First-principles data

We ran HSE06 hybrid DFT on CdHgZn2Se4 [Cm] and found that its maximum phonon frequency at Γ (simulation cell) is 204.8 cm⁻¹.
We ran mBEEF on AlBiInP [P222_1] and found that its cell volume per atom is 28.4 A^3/atom.
When H5IrSr2 [I4mm] is calculated with rSCAN, the mh* (harmonic average over directions) is 1.067 m_e.
We ran HSE06 hybrid DFT on AgF6KTi [P312] and found that its calculated Eg^dir is 4.910 eV.
When AgHg2GaO4 [I-42m] is calculated with LAK, the near-Fermi-level density of states (DOS, window half-width ≈ 0.2 eV) is 0.285 states/eV per atom.
Measurements on MoNi4 (I4/m) find a band gap of 0 eV (metallic, no gap). When D1a MoNi4 is calculated with WC, the calculated bandgap is 0.00 eV.
When Al4AsGa2Sb5 [R3] is calculated with DFT (PBEsol), the C33 is 117.7 GPa, the C44 is 24.54 GPa, the maximum phonon frequency at Γ (simulation cell) is 323.4 cm⁻¹, the energy of mixing ΔE_mix (reference states: Al2GaSb3 and Al2GaAs3, both in space group R3) is 1.659 meV per atom, the Hill-averaged Poisson ratio is 0.268 and the calculated Vickers hardness (empirical relation) is 4.635 GPa.
When H4LuY [P4/mmm] (1/1 superlattice) is calculated with DFT (PBEsol), the cell volume per atom is 10.8 A^3/atom.